DFT results

crystal, space group, system, theory, remark, result, lab value
Mg5Ca3C16, "Fmmm, no. 69", -, DFT-r2SCAN, -, mean electron effective mass 0.47 electron masses, -
ordered SnS0.5Se1.5, "Pmn21, no. 31", "atomically thin sheet, 2 monolayers", rev-vdW-DF2, -, calculated smallest direct gap 0.659 eV, -
1T-platinum ditelluride, -, "In_Pt, 1 of 9 replaced", DFT-HSE06, doubtful: it relaxed to a cell whose proportions differ from the given one's by over 8%, density of states within about 0.4 eV of the Fermi level 0.185 states/eV per atom, -
Pt2IrRuLa8, "P2/m, no. 10", "neutral Ir_Pt, supercell of 24 atoms", optB88-vdW, -, density of states within about 0.4 eV of the Fermi level 0.981 states/eV per atom, -
Sn5Ge2Si5, P1, "neutral Si vacancy (next to 2 Ge, 1 Si and 1 Sn), 24-atom cell, from the pure elements", DFT-PBEsol, doubtful, formation energy 1.0 eV, -
Nb15Ti, "Pm-3m, no. 221", "neutral V_Nb (site 2 of 4), supercell of 32 atoms", DFT-HSE06, -, density of states within about 0.4 eV of the Fermi level 1.060 states/eV per atom, -
Hf4Sr4O11, "Pmm2, no. 25", -, DFT-PBEsol, -, volume 14 Å³ per atom, -
Ti2Hf4CN5, "P3m1, no. 156", "neutral N_C, 48-atom cell, chemical potentials of the pure elements", SOGGA, -, formation energy -2.0 eV, -
Pt5Rh3Ag, "Fmm2, no. 42", -, DFT-r2SCAN, -, formation energy 0.1 eV per atom, -
L12 Cu3Au, -, "Ge_Au, 1 of 8 replaced", r2SCAN+D3(BJ), -, density of states within about 0.4 eV of the Fermi level 0.283 states/eV per atom, -
Nb8Cu3NiAl12, R-3m, -, DFT-HSE06, -, density of states within about 0.4 eV of the Fermi level 0.255 states/eV per atom, -
L12 Co3Ta, "Pm-3m, no. 221", -, mBEEF, -, density of states within about 0.4 eV of the Fermi level 0.694 states/eV per atom, -
Sr2Pd6BSi, R-3m, "Ba substituting for Sr, 1 in 8", SOGGA, -, substitution energy 0.3 eV, -
BiLa3Se2, "P-3m1, no. 164", "S_Se, 1 of 8 replaced", WC, -, density of states within about 0.4 eV of the Fermi level 0.510 states/eV per atom, -
Ca3Ag2Zn, Cmmm, "neutral H interstitial, 24-atom cell, from the pure elements", vdW-DF-cx, doubtful: it includes the strain energy of another functional's geometry, formation energy -0.5 eV, -
Al6RuIrTa4, "P-3m1, no. 164", -, MACE-MPA-0 (machine-learned potential), -, volume 16 Å³ per atom, -
Sn3Cu2AuPd6, "Pmmm, no. 47", "neutral V_Cu, 24-atom cell, chemical potentials of the pure elements", DFT-PBEsol, -, formation energy 0.5 eV, -
thortveitite-type Ca2As2O7, C2/m, "(110) surface, 5.5 Å film", HISS, "doubtful: the cells may differ in a second way, such as a distortion that only some of them made, so their differences needn't come from the stated change", calculated smallest direct gap 6.516 eV, -
orthorhombic yttrium nickelate perovskite, -, "(100)-oriented surface, 5.5 Å thick film", DFT-PBEsol, -, net magnetic moment 0.2 μB per atom, -
Mo3Zr3N4, "R32, no. 155", "W_Zr, 1 of 12 replaced", r2SCAN+SOC, -, density of states within about 0.4 eV of the Fermi level 0.509 states/eV per atom, -
GdPtP, -, "(11-20) film, about 10 Å thick, with La for the outermost Gd", DFT-HSE06, -, calculated band gap 0.0 eV, -
LaPd3In2, P63/mmc, -, DFT-PBEsol, -, elastic constant C33 130.4 GPa; elastic constant C44 30.86 GPa; Poisson's ratio (Hill average) 0.365, -
PbCs2F2Cl2, "I4/mmm, no. 139", "(100)-oriented surface, 7.3 Å thick film", DFT (LDA), -, electron affinity 1.9 eV, -
CdLaKF6, "P-6, no. 174", -, RS-DDH, -, calculated band gap 9.1 eV, -
Au2MgCa, "R-3m, no. 166", "(11-20)-oriented surface, 9.3 Å thick film", HSEsol, -, density of states within about 0.2 eV of the Fermi level 0.368 states/eV per atom, -
Co3Pt3Cu, R3m, -, PET-OMat-S (machine-learned potential), -, bulk modulus 190 GPa, -
Al4CuNiCo2, "P4mm, no. 99", -, PBEsol+DMFT, -, largest lasting moment of a d shell in the paramagnet 0.207 μB; largest instantaneous moment of a d shell 1.329 μB; mass enhancement of the quasiparticles 1.338, -
CuMg5O6, "C2/m, no. 12", "Au_Cu, 1 of 4 replaced", DFT-r2SCAN, -, largest spin moment on one atom 0.668 μB, -
Cu4Ba2GeSb3, "P-4m2, no. 115", "neutral V_Cu (site 1 of 3), 30-atom cell, chemical potentials of the pure elements", DFT-HSE06, doubtful: it includes the strain energy of another functional's geometry, formation energy 0.8 eV, -
ordered Hg0.5Zn0.5Se, "Pna21, no. 33", -, MACE-MPA-0 (machine-learned potential), without LO-TO splitting, highest zone-center phonon frequency 195 cm⁻¹, -
In5PAsSb3, "Imm2, no. 44", "neutral V_Sb (site 1 of 3), supercell of 30 atoms", DFT-r2SCAN, -, mean outward shift of the defect site's first shell of neighbours -0.299 Å; largest shift of a host atom 1.081 Å, -
iron monoboride, "Cmcm, no. 63", -, DFT-HSE06, doubtful, volume 9 Å³ per atom, "FeB (Pnma): volume = 8.23 Å³/atom (300 K, diffraction)"